TaScB4 in #47, neutral Sc on the Ta site (ScTa), periodic cell with 24 atoms; PBEsol; mean outward shift of the defect site's first shell of neighbours 0.004 Å; largest shift of a host atom 0.009 Å
hexagonal cadmium telluride; PBE; lattice constant a 4.682 Å; lattice constant c 7.678 Å [measured: a = 4.57, c = 7.47 Å (wurtzite, 298 K)]
gallium phosphide, film, in (110) orientation,, approximately 8 Å thick; HSE06; theoretical band gap 1.89 eV
(0 0 1) rock salt niobium carbide surface, 4.5 Å thick layer; PBE; surface energy 1.55 J/m² [measured: NbC (Fm-3m): mean surface energy = 2.35 J/m²]
(1 0 0) ordered Ta0.5Nb0.5P surface in #44, 9.9 Å thick layer; PBEsol; surface energy 3.02 J/m²
AlInO3 in #9; SevenNet-l3i5 (machine-learned potential); volume 15.5 Å³ per atom
Nb2CuKO6 in #155, neutral vacant O site (VO) (3-fold site), 40-atom supercell, elemental reference states; MACE-MPA-0 (machine-learned potential); formation energy 3.53 eV
(1 1 0) ZrHfCN surface in #123, 9.2 Å thick layer; PBEsol; density of states within about 0.2 eV of the Fermi level 0.187 states/eV per atom
AlInPSb in #160; PBEsol; formation energy -0.18 eV per atom
beta-diniobium nitride; PBE; density of states within about 0.4 eV of the Fermi level 0.429 states/eV per atom
TaWN2 in P3m1, under +0.8% of biaxial strain in the (0001) plane; PBE; density of states within about 0.4 eV of the Fermi level 0.592 states/eV per atom
Ag3CsS2 in #12; LDA; theoretical widest gap near the Fermi level 0.236 eV; theoretical gap between filled and empty levels 0.236 eV
A15 IrTi3 in #223, Pt substituting for Ir (PtIr), 1-in-8 replacement; LDA; density of states within about 0.4 eV of the Fermi level 1.315 states/eV per atom
GaZnNi2, film, in (110) orientation,, t ≈ 8 Å, outermost Ga atoms replaced with Si; PBE; density of states within about 0.2 eV of the Fermi level 0.615 states/eV per atom
(11-20) MoSiC2 surface in #186, 6.2 Å thick layer; optB88-vdW; theoretical band gap 0.00 eV
SnSi5C6 in Cm, Sb substituting for Sn, 1 in 4; r2SCAN (remark: doubtful: it includes the strain energy of another functional's geometry); substitution energy 1.31 eV
B27 titanium monosilicide, Bi substituting for Si (BiSi), doped with 6.25% bismuth; LDA; density of states within about 0.4 eV of the Fermi level 0.420 states/eV per atom
WC-type niobium nitride; r2SCAN+rVV10 (remark: doubtful); density of states within about 0.4 eV of the Fermi level 0.098 states/eV per atom
GeSi5 in P3m1, In substituting for Si (site 4 of 10), 10% In; TASK (remark: doubtful); net spin moment of the cell 0.061 μB; largest spin moment on one atom 0.018 μB
Ge2SeS, sheet; HSE06; ionization potential 4.99 eV
Al4GaP3As2 in #44; revPBE; hole mass (harmonic mean over directions) 0.400 m_e
GeBi2Te4 in #166; r2SCAN+rVV10; theoretical smallest direct gap 0.718 eV [measured: band gap = 0.2 eV (0 K)]
BaB2S4 in #9; PBEsol; lattice constant a 6.654 Å; lattice constant b 15.64 Å; lattice constant c 6.006 Å [measured: a = 6.646, b = 15.7, c = 6.031 Å (diffraction structure determination, on the paper's own axes)]
(1 0 0) MnP-type molybdenum monoarsenide surface in #62, 12.1 Å thick layer; PBE; work function 4.72 eV
InSc2N3 in #12, neutral vacant In site (VIn), periodic cell with 24 atoms; PBE (remark: doubtful: the moment doesn't fit the electron count, so bands are partly filled on this k-mesh); theoretical widest gap near the Fermi level 1.350 eV; theoretical gap between filled and empty levels 0.000 eV
alpha-AgGaO2 in R-3m; PBEsol; lattice constant a 2.987 Å; lattice constant c 18.55 Å [measured: a = 2.991, c = 18.555 Å (3-layer polytype, powder XRD)]
(1 1 0) L10 iron palladium surface in #123, 5.7 Å thick layer; PBE; net magnetic moment 1.73 μB per atom
ScTaFeCo in P4mm; LDA; net magnetic moment 0.16 μB per atom
Mn2SbPSe6 in #146, freestanding sheet, 1 monolayer; rVV10; work function 5.03 eV
indium antimonide, film, in (10-10) orientation,, t ≈ 12 Å, outermost Sb atoms replaced with P; PBE+D3; ionization potential 4.90 eV
Pd2CdHg3Al2 in Pm; PBE (remark: doubtful: it includes the strain energy of another functional's geometry); formation energy -0.18 eV per atom
TaNb3N4 in Imm2; PBEsol; lattice constant a 2.955 Å; lattice constant b 11.04 Å; lattice constant c 5.121 Å; density 10.26 g/cm³; mean distance to the nearest neighbour 2.187 Å; shortest distance between two atoms 2.179 Å